Simulation summary

We ran HSE on rhombohedral Zr<sub>5</sub>Si [R32, #155] and found that its lowest optical phonon at the zone centre (negative if imaginary) is 68.10 cm⁻¹.

When tetragonal AuBiOSe [P4/nmm, #129] is calculated with TASK, the hole mass (harmonic mean over directions) is 0.374 m_e.

When orthorhombic B<sub>2</sub>S<sub>3</sub> [Cmc2<sub>1</sub>, #36] (uniaxial strain ε = +0.5% along [100]) is calculated with GGA-PBEsol, the volume is 14 Å³/atom. Experimentally, unstrained B2S3 (P21/c) has a volume of 20.04 Å³/atom (diffraction).

When Ca4MgSe5 [R-3m] is calculated with GGA-PBEsol, the electron effective mass is 0.40 m_e.

We ran GGA-PBEsol on trigonal CsCdBiBr<sub>6</sub> [P312, #149] (remark: doubtful) and found that its hole mass (harmonic mean over directions) is 6.075 m_e.

We ran r²SCAN+SOC on tetragonal YRu<sub>2</sub>Zn<sub>2</sub>C [P4/mmm, #123] and found that its formation energy is -0.3 eV/atom.

We ran GGA-PBEsol on monoclinic Pb<sub>2</sub>CdSn<sub>3</sub>Se<sub>6</sub> [C2/m, #12] (in the Pb<sub>2</sub>CdSn<sub>3</sub>S<sub>6</sub> lattice) and found that its mean distance to the nearest neighbour is 2.825 Å and its mean distance from the Se site to its 6 nearest neighbours is 2.885 Å.

We ran r²SCAN on tetragonal AgIn<sub>2</sub>PSe<sub>2</sub> [I-4m2, #119] (+0.5% biaxial strain parallel to (001)) and found that its energy relative to the unstrained cell is 0.249 meV/atom and its mean in-plane stress, positive in tension is 0.290 GPa.

We ran HSE on rhombohedral ordered Sn<sub>0.25</sub>Ge<sub>0.75</sub> [R-3m, #166] and found that its volume is 26 Å³/atom.

When monoclinic NiBi<sub>2</sub> [C2/m, #12] is calculated with GGA-PBEsol, the lowest optical phonon at the zone centre (negative if imaginary) is 58.12 cm⁻¹.

We ran HSE on tetragonal PbSe [P4/nmm, #129] and found that its theoretical smallest direct gap is 1.122 eV. In experiments on PbSe (rocksalt, Fm-3m), the smallest direct gap is 0.29 eV (300 K, direct).

When Mg2SnSiN4 [I-42m] is calculated with PBE0, the theoretical smallest direct gap is 3.884 eV.

We ran HSE on orthorhombic LiCa<sub>2</sub>Mg<sub>3</sub>Au<sub>6</sub> [Cmmm, #65] and found that its formation energy is -0.6 eV/atom.

When Y2NBi [P4/nmm] is calculated with PET-OMAD-S (machine-learned potential), the shear modulus (Hill average) is 29.23 GPa, the Young's modulus (Hill average) is 77.79 GPa, the elastic constant C11 is 122.3 GPa, the elastic constant C12 is 108.8 GPa, the elastic constant C13 is 23.89 GPa and the elastic constant C33 is 141.7 GPa.

When fluorite-type PtSn2 [Fm-3m] is calculated with PET-OMAD-S (machine-learned potential) (remark: without LO-TO splitting), the highest zone-center phonon is 142 cm-1.

We ran HSE on cubic HfNb<sub>3</sub>P<sub>4</sub> [Pm-3m, #221] and found that its volume is 16 Å³/atom.

We ran r²SCAN on rhombohedral ordered ScTe<sub>0.5</sub>S<sub>0.5</sub> [R3m, #160] (+2% biaxial strain parallel to (11-20)) and found that its mean Fermi velocity is 2.653 10⁵ m/s, its energy relative to the unstrained cell is 9.275 meV/atom and its mean in-plane stress, positive in tension is 3.418 GPa.

We ran HSE on cubic GaPd<sub>2</sub>Cu [Fm-3m, #225] and found that its lowest optical phonon at the zone centre (negative if imaginary) is 138.3 cm⁻¹.

When orthorhombic Rb<sub>2</sub>ZrClI<sub>2</sub>Br<sub>3</sub> [Fmm2, #42] is calculated with B3PW91, the theoretical band gap is 3.7 eV.

We ran SevenNet-l3i5 (machine-learned potential) on monoclinic ZnSn [C2/m, #12] and found that its volume is 23 Å³/atom.

We ran r²SCAN on trigonal HfMn<sub>2</sub>Pt<sub>9</sub> [P-3m1, #164] (remark: without LO-TO splitting) and found that its highest zone-center phonon is 204 cm-1.

We ran r²SCAN on orthorhombic MgCd<sub>2</sub>ZnTe<sub>4</sub> [Pmm2, #25] and found that its formation energy is -0.7 eV/atom.

We ran SevenNet-0 (machine-learned potential) on orthorhombic Ba<sub>2</sub>IrO<sub>3</sub> [Immm, #71] and found that its lowest optical phonon at the zone centre (negative if imaginary) is 72.43 cm⁻¹.

We ran GGA-PBEsol on tetragonal ordered Mg<sub>0.5</sub>Hg<sub>0.5</sub>Te [P-4m2, #115] and found that its lowest optical phonon at the zone centre (negative if imaginary) is 29.18 cm⁻¹.